Computed values

According to HSEsol, the neutral Te_In defect (5-fold site) in a sheet of In2Al2Se3Te3 (calculated in a cell of 20 atoms) has a theoretical maximum bandgap in the neighbourhood of the Fermi energy of 0.231 eV and a theoretical occupied-unoccupied gap of 0.000 eV.
According to HSE06@PBE, Ga2S2Te [I41md, tetragonal] has a theoretical maximum bandgap in the neighbourhood of the Fermi energy of 2.976 eV and a theoretical occupied-unoccupied gap of 2.976 eV.
At the DFT (PBE) level, Zn4Te3S [P-43m, cubic] shows a theoretical maximum bandgap in the neighbourhood of the Fermi energy of 1.401 eV and a theoretical occupied-unoccupied gap of 1.401 eV.
At the RPBE level, ScInYN3 [P-3m1, trigonal] shows a theoretical maximum bandgap in the neighbourhood of the Fermi energy of 0.650 eV and a theoretical occupied-unoccupied gap of 0.650 eV.
At the DFT (PBEsol) level, the neutral Ge_i defect in SiGe3O8 [C2, monoclinic] (calculated in a cell of 24 atoms) shows a theoretical maximum bandgap in the neighbourhood of the Fermi energy of 2.476 eV and a theoretical occupied-unoccupied gap of 2.476 eV.
According to PBEsol+D3(BJ), 2H-aluminum phosphide has a theoretical maximum bandgap in the neighbourhood of the Fermi energy of 1.826 eV and a theoretical occupied-unoccupied gap of 1.826 eV. In the lab, AlP (zincblende, F-43m) shows a band gap of 2.42 eV (300 K, indirect).
At the PBE+D3(BJ) level, a neutral H interstitial in W3MoS8 [P-6m2] (48-atom cell) shows a theoretical maximum bandgap in the neighbourhood of the Fermi energy of 0.398 eV and a theoretical occupied-unoccupied gap of 0.000 eV. Experiment gives Mo0.25W0.75S2 (alloy, P63/mmc) a band gap of 2.27 eV (1 layer, 300 K, scanning tunnelling spectroscopy).
At the PW91 level, the neutral V_In defect in InGa2N3 [I-4m2, tetragonal] (calculated in a cell of 30 atoms) shows a theoretical maximum bandgap in the neighbourhood of the Fermi energy of 0.391 eV and a theoretical occupied-unoccupied gap of 0.118 eV.
At the PBE0@PBE level, CaMgH4 [P21/m, monoclinic] shows a theoretical maximum bandgap in the neighbourhood of the Fermi energy of 4.104 eV and a theoretical occupied-unoccupied gap of 4.104 eV.
According to DFT (PBE), Al substituting for Mg (site 3 of 3) in Mg3ZnF8 [Pmmm] (1 in 9) has a theoretical maximum bandgap in the neighbourhood of the Fermi energy of 4.806 eV and a theoretical occupied-unoccupied gap of 0.000 eV.
At the HSE06@PBE level, the neutral V_N defect (site 3 of 4) in Ge3Si3N8 [C2, monoclinic] (calculated in a cell of 28 atoms) shows a theoretical maximum bandgap in the neighbourhood of the Fermi energy of 1.579 eV, a theoretical occupied-unoccupied gap of 0.897 eV and a largest on-site spin moment of 0.191 μB.
According to hybrid DFT (HSE06), a freestanding sheet of antimony telluride has a theoretical maximum bandgap in the neighbourhood of the Fermi energy of 1.043 eV and a theoretical occupied-unoccupied gap of 1.043 eV.